At the DFT-PBEsol level, NbTiBaLiO6 in F-43m, cubic shows a mean electron mass of 0.47 electron masses. At the DFT-r2SCAN level, ordered K1.5Na0.5TeO4 in P-3m1, trigonal shows a volume of 17.3 Å³ per atom. According to rev-vdW-DF2, SnHf2Se6 in P-3m1, trigonal has a density of 6.894 g/cm³, a mean distance to the nearest neighbour of 2.696 Å, a lattice constant a of 3.774 Å, a lattice constant c of 18.54 Å and a mean distance from the Sn site to its 6 nearest neighbours of 2.720 Å. At the DFT-PBE level, AlBiO3 in P4mm, tetragonal shows a calculated smallest direct gap of 2.497 eV. According to PET-MAD-S 1.6 (machine-learned potential), VTiHfN3 in P3m1, trigonal has a bulk modulus of 243 GPa. According to PBEsol+D3(BJ), ordered ZnS0.25Se0.5Te0.25 in P3m1, trigonal (ε_biax = +2.4% in the (0001) plane) has a mean electron mass of 0.12 electron masses. At the DFT-PBEsol level, ordered Ga0.75Al0.25As in Pmm2, orthorhombic (+1% strain applied along the [100] axis) shows a lattice constant a of 4.050 Å, a lattice constant b of 8.023 Å, a lattice constant c of 5.629 Å, a density of 4.864 g/cm³, a mean distance to the nearest neighbour of 2.453 Å and a shortest distance from As to its first shell of neighbours of 2.451 Å. At the DFT-PBE level, ordered Al0.5In1.5O3 in R3, rhombohedral (ε_biax = -1% in the (10-10) plane) shows a lattice constant c of 14.12 Å, a density of 6.562 g/cm³, a mean distance to the nearest neighbour of 2.006 Å, a shortest distance from In to its first shell of neighbours of 2.117 Å, a longest distance from In to its first shell of neighbours of 2.318 Å and a strain normal to the (10-10) plane of 0.835 %. According to DFT-PBE, CoFeB2 in Amm2, orthorhombic (sheared by +3% between the [001] and [100] axes) has a net moment of 0.21 μB per atom. At the PET-OMAD-S (machine-learned potential) level, ordered W0.5Mo0.5O3 in P4mm, tetragonal shows a volume of 13.9 Å³ per atom. According to DFT-PBEsol, Al2Ga3InAs6 in P3m1, trigonal (ε_biax = +1% in the (11-20) plane, all other strains zero) has a calculated band gap of 0.15 eV. At the DFT-HSE06 level, ordered CuGaS0.5Se1.5 in C2, monoclinic shows a calculated smallest direct gap of 1.301 eV. Experimentally, CuGaS0.5Se1.5 (alloy, I-42d) has a band gap of 1.87 eV (experimental value quoted from Samanta). At the DFT (LDA) level, 1T-TiSe2 (at 1.5 gigapascals) shows a density of states within about 0.2 eV of the Fermi level of 0.319 states/eV per atom and a mean Fermi velocity of 4.692 10⁵ m/s. At the AM05 level, Sr2Co5Cd5 in P-6m2 (on the lattice of Sr2Pt5Cd5) (remark: doubtful) shows a density of states within about 0.4 eV of the Fermi level of 0.950 states/eV per atom. At the DFT-PBEsol level, PbSe in F-43m, cubic (remark: without LO-TO splitting) shows a top optical phonon of 124 cm⁻¹. In the lab, PbSe (NaCl type, Fm-3m) shows a zone-centre TO phonon of 44 cm⁻¹ (77 K). At the DFT-PBE level, VWO4 in Cmmm, orthorhombic (nonmagnetic calculation) shows a density of states within about 0.4 eV of the Fermi level of 0.625 states/eV per atom. At the SevenNet-l3i5 (machine-learned potential) level, AlGa4TaTi4 in C2/m, monoclinic shows a lowest optical phonon at the zone centre (negative if imaginary) of 68.00 cm⁻¹. At the DFT-r2SCAN level, Mo2WTaS8 in Pmm2, orthorhombic shows a calculated band gap of 0.00 eV. At the r²SCAN+D3(BJ) level, InTe in P63/mmc shows a calculated smallest direct gap of 0.761 eV. In experiments on InTe (P63/mmc), the band gap is 2.1 eV (film, 1 layer, scanning tunnelling spectroscopy). At the rigid-ion Morse (force field) level, cubic TiBaO3 (ε_biax = -0.75% in the (110) plane) shows a volume of 12.7 Å³ per atom. In the lab, unstrained TiBaO3 (Pm-3m) shows a volume of 12.86 Å³/atom (diffraction). According to r²SCAN+rVV10, CsCl-type LiAu in Pm-3m has a volume of 14.6 Å³ per atom. According to DFT-PBE, Zr2LaRbO6 in Amm2, orthorhombic (ε_biax = +0.8% in the (001) plane) has a volume of 14.8 Å³ per atom. According to DFT-PBEsol, GeSi9C2 in Pm has a lattice constant a of 6.269 Å, a lattice constant b of 3.553 Å, a lattice constant c of 8.771 Å, a density of 2.970 g/cm³, a mean distance to the nearest neighbour of 2.087 Å and a β of the conventional cell of 90.15 °. At the DFT-PBEsol level, ordered Na0.75Li0.25S in P-3m1, trigonal (ε_biax = +1.2% in the (0001) plane) shows an energy relative to the unstrained cell of 1.260 meV/atom and a mean in-plane stress, positive in tension of 0.934 GPa. At the PBE0@PBE level, Al2Se3 in R3 (+2.25% biaxial strain in the (0001) plane) shows a calculated band gap of 2.42 eV. Experiment gives unstrained Al2Se3 (α) a band gap of 3.1 eV. According to DFT-PBE, TiSiC2 in P63mc, hexagonal (remark: doubtful) has a hole mass (harmonic mean over directions) of 1.629 m_e. At the PBE+D3(BJ) level, Zr2TiSnS8 in P2/m (-0.75% uniaxial strain along [100]) shows a density of states within about 0.4 eV of the Fermi level of 0.125 states/eV per atom, an energy relative to the unstrained cell of 0.487 meV/atom and a uniaxial stress, positive in tension of -0.906 GPa. According to mBJ, YLaO3 in C2/m, monoclinic (ε_biax = -3% in the (001) plane, all other strains zero) has a hole mass (harmonic mean over directions) of 2.507 m_e. At the DFT-r2SCAN level, GaInMn2O5 in P63/mmc, hexagonal shows a net moment of 0.00 μB per atom. According to DFT-r2SCAN, PtNiGe2 in P21/c has a density of states within about 0.4 eV of the Fermi level of 0.282 states/eV per atom. At the DFT-PBE level, delta-WN in P-6m2 (at 4 GPa) shows a change in volume of -1.041 %. According to DFT-PBEsol, an ultrathin sheet of ZrSe2 (ΔL/L_0 = +6% along the in-plane direction orthogonal to a shortest lattice vector, other dimensions clamped) has a mean distance to the nearest neighbour of 2.684 Å, a height between the outermost atoms of 3.054 Å, a shortest distance from Zr to its first shell of neighbours of 2.684 Å and a longest distance from Zr to its first shell of neighbours of 2.731 Å.